First-principles data

Task: estimate the r2SCAN+U result for V2SnO5 (C2/c).
Answer: volume 11.2 Å³/atom

Task: estimate the DFT (r2SCAN) result for AlAuSi2 (P3m1).
Answer: volume 19.4 Å³/atom

Q: What does DFT (r2SCAN) give for TaZr4B2 (C2/m)?
A: The volume is 17.0 Å³/atom.

Q: What does r2SCAN+rVV10 give for selenium (P41)?
A: The volume is 28.5 Å³/atom.
Measurements on Se (P21/c) find a volume of 30.13 Å³/atom (diffraction).